First-principles data

vdW-DF-cx gives YFe2Ge2 (I4/mmm) (remark: doubtful: it relaxed to a cell whose proportions differ from the given one's by over 8%) a calculated energy band gap of 0.00 eV. In the lab, YFe2Ge2 (I4/mmm) shows a band gap of 0 eV (a metal, no gap).
r2SCAN gives ordered SrSe0.8Te0.2 (I4/m, tetragonal) a calculated energy band gap of 2.51 eV.